Computed values

Compound	Space group	System	Theory	Remark	Result	measured
δ-Al$_{3}$Ni$_{2}$	-	-	SCAN	-	theoretical band gap 0.00 eV	-
Sn6Si3Ge	R3m	+1% uniaxial strain along [11-20]	DFT-r2SCAN	-	mean atomic volume 29.2 A^3/atom	-
monoclinic HgTi$_{2}$I$_{4}$	C2/m	-	rVV10	doubtful: it includes the strain energy of another functional's geometry	formation energy per atom -0.80 eV/atom	-
monoclinic Y$_{2}$LaCs$_{3}$S$_{6}$	Cm	-	PET-OMat-S (machine-learned potential)	-	formation energy per atom -1.85 eV/atom	-
Hf2Zr3VN6	P-62m	-	SCAN	-	magnetization M 0.07 μB per atom	-
B2 YZn	Pm-3m	at 0.5 GPa	DFT (LDA)	-	near-Fermi-level density of states (DOS, window half-width ≈ 0.2 eV) 1.182 states/eV per atom; average Fermi velocity 2.723 10⁵ m/s	-
cubic BiCu$_{4}$In$_{4}$Sb$_{3}$	P-43m	-	AM05	-	formation energy per atom 0.05 eV/atom	-
rock-salt CdO	-	(110) plane strained biaxially by -0.75%	DFT-PBEsol	-	near-Fermi-level density of states (DOS, window half-width ≈ 0.2 eV) 0.214 states/eV per atom; average Fermi velocity 2.320 10⁵ m/s; ΔE vs. the undeformed cell 0.911 meV per atom; average in-plane normal stress (+ tensile, − compressive) -1.500 GPa	-
rhombohedral ZrSe$_{2}$	R-3m	(0001) plane strained biaxially by -1.5%	DFT (LDA)	-	ΔE vs. the undeformed cell 4.364 meV per atom; average in-plane normal stress (+ tensile, − compressive) -1.933 GPa	-
tetragonal CuNa$_{4}$KO$_{2}$Se	P4/mmm	uniaxial [001] strain of +3%, laterally clamped	DFT-HSE06	-	theoretical band gap 2.67 eV	-
zinc-blende BP	-	-	DFT-HSE06	-	theoretical band gap 1.96 eV	band gap = 2.0 eV (adamantine, 300 K)
MnTe2	P-3m1	-	DFT (LDA)	doubtful	lowest optical phonon frequency at Γ (imaginary shown as negative) 114.8 1/cm	-
tetragonal NaO	P4$_{2}$/mnm	-	WC	-	mean atomic volume 15.5 A^3/atom	NaO (P-62m): volume = 12.48 Å³/atom (diffraction)
tetragonal Cu$_{4}$Au$_{2}$Pt	I4/mmm	-	rMS-RPBEl	-	mean atomic volume 15.0 A^3/atom	-
CoPt2Pd	P4/mmm	-	r2SCAN-L	-	near-Fermi-level density of states (DOS, window half-width ≈ 0.2 eV) 0.963 states/eV per atom; average Fermi velocity 4.225 10⁵ m/s; spin polarization near E$_{F}$ -42.76 %; maximum spin magnetic moment on a single atom 2.066 μB	-
monoclinic Al$_{2}$NP	Cm	-	DFT-r2SCAN	-	theoretical E$_{g}$^dir 0.553 eV	-
tetragonal Hf$_{3}$Si	I4/mmm	-	N12	-	mean atomic volume 18.9 A^3/atom	-
rhombohedral Ba$_{2}$CN$_{2}$O	R-3m	cell parameters taken from Sr$_{2}$CN$_{2}$O	r2SCAN50	-	theoretical band gap 6.58 eV	-
BaSrTe2	P4/mmm	-2% uniaxial strain along [001]	PBEsol on HSE06 bands+SOC	-	electron mobility averaged over all directions at 300 K 55.03 cm2/V·s; electron mobility parallel to the applied stress at 300 K 51.75 cm2/V·s; mean transverse electron mobility (⊥ to the loading axis, 300 K) 56.67 cm2/V·s; μ$_{h}$ (300 K, directional average) 40.90 cm2/V·s; μ$_{h}$ along the stress axis at 300 K 53.55 cm2/V·s; average hole mobility perpendicular to the stress at 300 K 34.57 cm2/V·s	-
trigonal Zn$_{5}$MgS$_{3}$Se$_{3}$	P3m1	-	DFT-r2SCAN	-	conduction-band effective mass 0.18 m0	-
trigonal AgIr$_{2}$Ru$_{3}$	P3m1	-	DFT-PBEsol	-	elastic modulus C$_{33}$ 504.6 GPa; elastic modulus C$_{44}$ 104.3 GPa; polarization-averaged intraband plasma energy 7.133 eV; basal-plane Drude plasma energy ħω_p 8.048 eV; ω$_{p}$ ∥ c 4.805 eV; direction-averaged ρλ 5.677 10⁻¹⁶ Ω m²	-
monoclinic Mg$_{2}$Ba$_{4}$Sb$_{3}$As	Cm	-	DFT-PBEsol	-	mean atomic volume 35.7 A^3/atom	-
CuPb2As3	Cc	-1.5% biaxial strain in the (010) plane	SG4	-	near-Fermi-level density of states (DOS, window half-width ≈ 0.4 eV) 0.261 states/eV per atom	-
orthorhombic Al$_{2}$AsSbO$_{8}$	Cmmm	-	MACE-MPA-0 (machine-learned potential)	-	formation energy per atom -2.17 eV/atom	-
trigonal CdLiRbF$_{6}$	P312	-	DFT-PBEsol	doubtful: a missing or small moment may come from starting with too little spin, or none	near-Fermi-level density of states (DOS, window half-width ≈ 0.2 eV) 1.106 states/eV per atom	-
trigonal ScLaCN$_{2}$O$_{2}$	P3m1	-	DFT-PBEsol	-	lowest optical phonon frequency at Γ (imaginary shown as negative) 124.1 1/cm; relative permittivity ε$_{r}$ (electronic contribution, averaged over directions) 4.671; n$_{avg}$ (long-wavelength limit, mean over directions) 2.161; birefringence (n$_{e}$ − n$_{o}$) 0.370	-
tetragonal B$_{2}$PAs	P-4m2	-	B3PW91	-	theoretical E$_{g}$^dir 2.575 eV	-
orthorhombic WSi$_{3}$C$_{4}$	Amm2	(001) plane strained biaxially by -4.5%	HSE12s	-	theoretical band gap 0.00 eV	-
BiAlO3	Amm2	-	DFT-r2SCAN	-	formation energy per atom -2.26 eV/atom	-
monoclinic MoBa$_{3}$O$_{6}$	C2/m	(001) in-plane biaxial strain of +1.5%, no out-of-plane cell relaxation	r2SCAN+D3(BJ)-ATM	-	theoretical band gap 2.34 eV	-
tetragonal CuAg$_{2}$AsS$_{4}$	I-42m	-	DFT (LDA)	-	elastic modulus C$_{44}$ 27.41 GPa; Hill-averaged Poisson ratio 0.377; v$_{L}$ (polycrystal) 4.579 km/s; S-wave velocity of the polycrystalline material 2.033 km/s; Θ$_{D}$ (elastic) 251.1 K	-
monoclinic NbLaBa$_{2}$O$_{6}$	C2/m	under uniaxial strain of +2% in the [100] direction	AM05	-	ΔE vs. the undeformed cell 2.990 meV per atom; uniaxial normal stress (compression negative) 2.943 GPa	-